Calculated properties

Calculations on the yttrium scandium aluminum nitride YSc3Al2N6 (No. 6) with PBE yield a cell volume per atom of 11.8 A^3/atom.
With SevenNet-0 (machine-learned potential), we obtain for a neutral Hf vacancy (VHf) (6-fold site) in HfGe2N4 (No. 160) (28-atom cell, from the pure elements) an energy of formation of 11.29 eV.
Calculations on a neutral S vacancy (site 2 of 2) in 3R-MoS2 (R3m) (under +1.5% of biaxial strain in the (0001) plane, 36-atom cell) with HSE06@PBE yield a calculated HOMO-LUMO energy gap ΔE_HL of 0.715 eV.
Calculations on a neutral Si-on-Pd antisite defect (SiPd) in platinum palladium silicide PtPdSi2 (No. 31) (32-atom cell) with LDA yield an average nearest-neighbor outward relaxation at the defect site of 0.026 Å and a largest host-atom relaxation distance of 0.180 Å.
Calculations on Sb substituting for S in rock-salt CdS (Fm-3m) (1 in 16) with PBE (remark: doubtful: it includes the strain energy of another functional's geometry) yield a ΔE_sub of 2.35 eV.
With PBEsol, we obtain for the (100) surface of ScVSi2 (Pmn21) (7.2 Å film) an electron work function of 3.96 eV.
Calculations on GaAl2SbAs2 (No. 22) with PBE yield a mass density of 4.245 g cm⁻³, a nearest-neighbor distance averaged over all atoms of 2.534 Å and an average distance from Sb to its 4 nearest neighbors of 2.648 Å.
When Al0.5In0.5N (alloy, wurtzite, P63mc) is measured, the optical gap is 2.56 eV (film, sputtered on sapphire, degenerate n-type 10^20-10^21 cm-3, Burstein-Moss shifted). With HSE06@PBE, we obtain for a (010)-oriented surface of indium aluminum nitride InAlN2 (No. 33) (10.0 Å film) a calculated minimum vertical band gap of 2.371 eV.
Calculations on a (001)-oriented surface of CoFe intermetallic (No. 74) (11.9 Å film) with r2SCAN (remark: doubtful: it includes the strain energy of another functional's geometry) yield a surface energy σ of 2.54 J/m2.
Calculations on a Ta-on-vanadium substitution (Ta_V) in zirconium vanadium carbide Zr3VC4 (No. 221) (1 in 4) with TPSS yield a DOS within ~0.4 eV of E_F of 0.353 states/eV per atom.
With PBEsol, we obtain for Fe5CoPt2Ni2 (Pmm2) a formation energy from the elements of -0.06 eV atom⁻¹.
With PET-OMat-S (machine-learned potential), we obtain for ThNi intermetallic (No. 62) a formation energy from the elements of -0.43 eV atom⁻¹.
With r2SCAN+D3(BJ), we obtain for a 2D form of Ti2Te2P (No. 166) (2 layers) an energy of cleavage of 0.44 J/m2.
With LDA, we obtain for a 2D form of PtP2SnSe6 (No. 5) (1 layer) an ionization potential (IP) of 5.66 eV.
With MACE-MPA-0 (machine-learned potential), we obtain for B2PN (No. 123) a largest normal-mode wavenumber at the simulation cell's Brillouin-zone center of 623.9 cm^-1.
Calculations on a 2D form of Sb2Te3 (diantimony tritelluride) (No. 166) (1 layer) with PBEsol+D3(BJ) yield an electron affinity (EA) of 4.00 eV.
With LDA, we obtain for Se substituting for S in pyrite-type NiS2 (Pa-3) (1 in 16) a DOS within ~0.4 eV of E_F of 0.701 states/eV per atom.
Measurements on MgZn3O4 (alloy, P63mc) find a band gap of 3.83 eV (film, optical absorption). With LDA, we obtain for the (010) surface of MgZn3O4 (Amm2) (4.0 Å film) a calculated band gap of 0.00 eV.
Calculations on the (111) surface of L12 PrPt3 (Pm-3m) (4.7 Å film) with PBEsol yield an electron work function of 3.83 eV.
With PBE, we obtain for Au9HgSn2 intermetallic (No. 5) a unit-cell parameter a of 9.147 Å, a unit-cell parameter b of 5.267 Å, a unit-cell parameter c of 10.05 Å, a mass density of 15.81 g cm⁻³, a nearest-neighbor distance averaged over all atoms of 2.915 Å and a cell angle beta (conventional cell) of 106.5 deg.
Calculations on Ga3PAs2 (No. 44) with r2SCAN yield a cell volume per atom of 22.1 A^3/atom.
In experiments on bulk Ag (phase not stated), the band gap is 0 eV (a metal, no gap). With LDA, we obtain for the (0001) surface of hcp Ag (P63/mmc) (4.7 Å film) a calculated band gap of 0.00 eV.
Calculations on Ca substituting for Na in NaLaTi2O6 (I-42m) (1 in 4) with PBEsol (remark: doubtful: two programs disagree under PBEsol) yield a net spin magnetic moment per cell of 0.331 μ_B.
Calculations on a 2D form of Ga2TeSe (No. 160) (3 layers) with PET-MAD-S 1.6+D3(BJ) (machine-learned potential) yield an energy of cleavage of 0.30 J/m2.